Simulation summary

Cs2AuAs (space group Cmcm, no. 63), (001) plane strained biaxially by -1.5%; PBEsol; V/N: 35 A^3/atom
TaSe2H (space group Cm); SevenNet-0+D3(BJ) (machine-learned potential); V/N: 18 A^3/atom
BaYAgSe3 (space group Cmcm, no. 63); HSE06; V/N: 27 A^3/atom [experiment: volume 26.36 Å³/atom (diffraction)]
Cs2Rb3KAt6 (space group Cm); PBEsol; V/N: 53 A^3/atom